Computed values

We ran an estimate of Ce³⁺'s light (r²SCAN+U ΔSCF and a learned potential's force constants) on Ba₂Zn₂(PO₄)₂(SeO₃) in P2₁/c and found that its estimated Ce³⁺ Stokes shift is 0.36 eV and its estimated FWHM of each of the two Ce³⁺ emission bands at 300 K is 235 meV. We ran an estimate of Ce³⁺'s light (r²SCAN+U ΔSCF and a learned potential's force constants) on orthorhombic lanthanum scandate and found that its estimated Ce³⁺ Stokes shift is 0.54 eV and its estimated FWHM of each of the two Ce³⁺ emission bands at 300 K is 291 meV. We ran an estimate of Ce³⁺'s light (r²SCAN+U ΔSCF and a learned potential's force constants) on La3Ga5HfO14 in P321 and found that its estimated Ce³⁺ Stokes shift is 0.37 eV and its estimated FWHM of each of the two Ce³⁺ emission bands at 300 K is 241 meV. When alpha-yttrium pyrosilicate in P1̄ is calculated with an estimate of Ce³⁺'s light (r²SCAN+U ΔSCF and a learned potential's force constants), the estimated Ce³⁺ Stokes shift is 0.32 eV and the estimated FWHM of each of the two Ce³⁺ emission bands at 300 K is 227 meV.